Simulation summary

formula & symmetry & case & observed & functional & remark & theoretical electronic band gap [eV] \\
\hline
YHfCu$_{4}$ & No. 123 & (1 1 0)-oriented surface, film thickness 9.4 Å & - & SG4 & - & 0.0 \\
HfAuN & R-3m & (10-11) surface, 12.1 Å film & - & MGGAC & doubtful: the cells may differ in a second way, such as a distortion that only some of them made, so their differences needn't come from the stated change & 0.4 \\
NbWMo$_{2}$Si$_{2}$Ge$_{6}$ & No. 44 & - & - & r²SCAN & - & 0.0 \\
ScZrSnC & No. 186 & - & - & HSE06 & - & 0.0 \\
SrPdAuSi$_{2}$ & No. 119 & (1 0 0)-oriented surface, film thickness 6.5 Å & - & PBEsol & - & 0.0 \\
Zr2TiNb2N5 & I4mm & - & - & HSE06 & - & 0.0 \\
BaSrNiH$_{4}$ & No. 63 & - & - & PBE0 & - & 1.8 \\
MoAl$_{4}$ & No. 87 & (1 1 0)-oriented surface, film thickness 9.3 Å & - & HISS & - & 0.0 \\
ZrFeNi$_{4}$ & No. 216 & - & - & r²SCAN & - & 0.0 \\
indium metal (In) & No. 176 & (10$\bar{1}$1)-oriented surface, film thickness 8.2 Å & bulk In (I4/mmm): band gap 0 eV (a metal, no gap) & PBEsol & - & 0.0 \\
WAlO$_{4}$ & No. 65 & (1 0 0)-oriented surface, film thickness 9.5 Å & - & HSE06 & - & 0.0 \\
In$_{2}$PAs & No. 29 & (1 0 0)-oriented surface, film thickness 10.9 Å & - & HISS & - & 1.3 \\
PtCu & No. 26 & (1 1 0)-oriented surface, film thickness 4.5 Å & - & HSE06 & - & 0.0 \\
niobium tin carbide (Nb$_{2}$SnC) & No. 63 & - & Nb2SnC (P63/mmc): band gap 0 eV (a metal, no gap) & HSE06 & - & 0.0 \\
V$_{3}$Rh$_{2}$Pt & No. 123 & (1 1 0)-oriented surface, film thickness 3.8 Å & - & optB88-vdW & - & 0.0 \\
MnFeAl2 & - & (110) film, about 8 Å thick, with V for the outermost Al & - & r²SCAN & doubtful & 0.0 \\
CaSn$_{2}$S$_{5}$ & No. 59 & 2D form, 2 ML & - & HSE06+D3(BJ) & - & 2.3 \\
Y4AuCu2Zn & R-3m & - & - & HSE06 & - & 0.0 \\
orthorhombic zinc tin nitride & No. 33 & - & - & r²SCAN & - & 0.5 \\
MgYNiCu & No. 216 & (1 1 0)-oriented surface, film thickness 9.2 Å & - & PBEsol & - & 0.0 \\
CsNaPo & No. 129 & (1 0 0)-oriented surface, film thickness 13.4 Å & - & rSCAN & - & 1.7 \\
Ba$_{2}$MgAl$_{2}$As$_{4}$ & No. 12 & (0 1 0)-oriented surface, film thickness 8.1 Å & - & HSE06 & - & 0.7 \\
YCuIn & P-62m & (10-10) surface, 6.4 Å film & - & HISS & - & 0.0 \\
Fe$_{4}$IrAl$_{5}$ & No. 123 & (1 1 0)-oriented surface, film thickness 4.1 Å & - & HISS & - & 0.0 \\
Sr2ZrTiO6 & I4/m & - & - & HSE06 & - & 4.2 \\
Sr$_{2}$CoCuP$_{2}$ & No. 187 & - & - & r²SCAN & - & 0.0 \\
NbPtGe & No. 11 & - & NbPtGe (Pnma): band gap 0 eV (metallic, no gap) & HSE06 & - & 0.0 \\
Ti5WCo4 & P4/mmm & - & - & HISS & - & 0.0 \\
Ta$_{5}$W$_{4}$ & No. 139 & (1 1 0)-oriented surface, film thickness 6.8 Å & - & HISS & - & 0.0 \\
alpha-VIr & - & - & - & HSE06 & - & 0.0 \\
Ir2In3 & P-3m1 & (0001) surface, 22.0 Å film & - & HISS & - & 0.0 \\
Mo$_{5}$Ir$_{4}$Rh & No. 123 & (1 1 0)-oriented surface, film thickness 5.8 Å & - & HSE06 & - & 0.0 \\